DFT results

r²SCAN+rVV10 predicts that potassium barium iodide (KBaI₃) (R3̄, No. 148) has a D_calc of 3.64 g/cm^3 and a cohesive energy of the solid of 3.37 eV atom⁻¹. r²SCAN+rVV10 predicts that the (101) surface plane of palladium boride (Pd₂B) (Pnnm, No. 58) has a surface energy per unit area of 1.98 J/m2. HSE06 gives InGa3N4 (P63mc) a computed electronic band gap of 2.33 eV. In experiments on InGa3N4 (alloy, P63mc), the band gap is 2.55 eV (film, 105 nm, 295 K, optical transmission). r2SCAN predicts that GdHO₂ (P2₁/m, No. 11) has a D_calc of 6.81 g/cm^3, an energy relative to competing phases of -27 meV/atom and a cohesive energy of the solid of 5.79 eV atom⁻¹. r2SCAN gives D019 CdMg₃ a magnetic moment per atom of 0.00 μ_B/atom. r2SCAN gives rubidium indium tungsten oxide (RbInW₂O₈) (P3̄m1, No. 164) a D_calc of 5.10 g/cm^3, an energy relative to competing phases of 18 meV/atom and a cohesive energy of the solid of 5.73 eV atom⁻¹. r²SCAN+rVV10 predicts that the (110) surface plane of intermetallic K₃Au₅In (Imma, No. 74) has a surface energy per unit area of 0.67 J/m2. r2SCAN predicts that the (0001) surface plane of potassium thorium arsenide (KTh₄As₅) (R3̄m, No. 166) has a surface energy per unit area of 0.49 J/m2. r²SCAN+rVV10 gives the (001) surface plane of lithium osmium phosphide (LiOsP) (P4/nmm, No. 129) a workfunction of 2.68 eV. band alignment in G0W0 (on r²SCAN's bands) gives the (001) surface plane of BrOTl (Pmmn, No. 59) a quasiparticle ionisation energy (IE) from G_0W_0 of 8.02 eV and an electron affinity χ of the lowest-energy surface from G_0W_0 of 6.43 eV. DD-r²SCANH with spin-orbit coupling gives CaIO₂Sb (Cmcm, No. 63) a lowest direct band-to-band transition energy minus band gap in DD-r2SCANH of 0.50 eV. RPBE with the computational hydrogen electrode gives the Ir₃Pt/Ru(0001) surface a η(ORR) of 0.949 V and a hydrogen overvoltage of 0.13 V. r²SCAN+rVV10 predicts that IRhTe (P3̄m1, No. 164) has a formation energy per atom of -0.41 eV atom⁻¹. r2SCAN gives lithium lead bromide (LiPbBr₃) (Cmcm, No. 63) a formation energy per atom of -1.33 eV atom⁻¹. HSE06 level and multiphonon plus radiative capture, with detailed balance predicts that Al₁₃Ga₁₉In₄N₃₆:Hg has a temperature of the DLTS peak of 538 K. PBE gives Cs₇Li₂O₈Si₂ (P1̄, No. 2) a D_calc of 2.80 g/cm^3, an energy relative to competing phases of -5 meV/atom, a cohesive energy of the solid of 4.17 eV atom⁻¹ and a density of states at the Fermi energy of 0.11 per eV per atom. r2SCAN gives silver cadmium tin sulfide (Ag₂CdSnS₄) (Pmn2₁, No. 31) a D_calc of 4.85 g/cm^3, an energy relative to competing phases of -9 meV/atom and a cohesive energy of the solid of 3.19 eV atom⁻¹. In the lab, Ag2CdSnS4 (orthorhombic) shows a density of 4.9521 g/cm³ (X-ray density). HSE06 gives yttrium indium fluoride (YInF₆) (P6̄, No. 174) a computed electronic band gap of 7.17 eV. r2SCAN gives RbZnScF6 (F-43m) a D_calc of 3.81 g/cm^3, an energy relative to competing phases of 33 meV/atom and a cohesive energy of the solid of 4.70 eV atom⁻¹. r2SCAN gives gadolinium yttrium actinium oxide (GdYAc₂O₆) (P2₁/c, No. 14) a volume of 16.3 Å³ per atom. HSE06 predicts that rubidium cobalt oxide (RbCoO₂) (R3̄m, No. 166) has a computed electronic band gap of 3.89 eV. r²SCAN+rVV10 gives BaSn2H (P3m1) a volume of 27.3 Å³ per atom. r2SCAN predicts that the (011) surface plane of dysprosium copper germanide (Dy₃Cu₄Ge₄) (Immm, No. 71) has a workfunction of 3.78 eV. r²SCAN gives Si grown at 900 °C and doped with Ga to 10^19.8 cm⁻³ a common logarithm of the number of holes per cubic centimeter of 19.80, a log10 of the solid solubility limit in atoms/cm³ of 20.09 and a μ − μ_sat of -0.132 eV. r²SCAN+rVV10 predicts that ScAlN2 (P63mc) has a volume of 11.3 Å³ per atom. r²SCAN+rVV10 predicts that the (210) surface plane of scandium palladium boride (ScPd₃B) (Pm3̄m, No. 221) (remark: perhaps lowered by a distortion) has a surface energy per unit area of 1.56 J/m2. r²SCAN+rVV10 predicts that intermetallic CeMgNi₄ (F4̄3m, No. 216) has a volume of 13.9 Å³ per atom. r2SCAN predicts that YMgSi (I4/mmm) has a volume of 21.8 Å³ per atom. r2SCAN predicts that the (110) surface plane of scandium iridium boride (ScIr₃B) (Pm3̄m, No. 221) has a surface energy per unit area of 2.44 J/m2. r²SCAN+rVV10 gives calcium ferrite-type NaO₄ScTi a D_calc of 3.87 g/cm^3, an energy relative to competing phases of 22 meV/atom and a cohesive energy of the solid of 6.37 eV atom⁻¹. r2SCAN predicts that TiGeTe (P4/nmm) has a D_calc of 6.32 g/cm^3, a cohesive energy of the solid of 4.23 eV atom⁻¹ and a density of states at the Fermi energy of 0.301 per eV per atom. r2SCAN gives ScBH (R-3m) a volume of 9.4 Å³ per atom.